compound	space group	system	functional	calculated band gap [eV]	experiment
B5P2AsBi2	C2	at 20 GPa	HSE06 hybrid DFT	1.47	-
HfTiN2O	I4mm	-	HSE06 hybrid DFT	2.15	-
cubic BAs	F-43m	+1.6% uniaxial strain along [110]	mBEEF	1.43	unstrained BAs (cubic, F-43m): band gap = 1.81 eV
Co3SiAl2	P4/mmm	-	r2SCAN meta-GGA	0.00	-
YPb2NbO6	C2/m	-	M06-SX	3.31	-
Co6Zn3Si2Ge	Cmmm	+2% biaxial strain in the (001) plane	HSE12	0.00	-
Sr2ZnO3	Immm	-	HSE06 hybrid DFT	2.41	-
Cu5SbTe2	I4/mmm	on the lattice of Ni5SbTe2	r2SCAN+rVV10	0.00	-
gallium monoxide	F-43m	-	HSE06 hybrid DFT	0.00	-
Li2Bi2O2SSe	P4mm	-	HSE06+D3(BJ)	2.12	-
Sr3TiSn2O9	P-3m1	-	RS-DDH	5.35	-
Ru3ZnGe2	P4/mmm	-	DFT (PBEsol)	0.00	-
BeZn3Te3S	Cm	-	MN15	3.54	-
ordered Cu2Sn0.5Ge0.5S3	Cm	+3% biaxial strain in the (100) plane, other dimensions held	HSE06 hybrid DFT	0.60	-
CdZnGeSe4	I-4	-1.2% uniaxial strain along [100]	DD-RSH-CAM	2.14	-
KSnAs	R3m	-	PBEsol0	1.60	KSnAs (P63mc): band gap = 0.65 eV (powder, diffuse reflectance)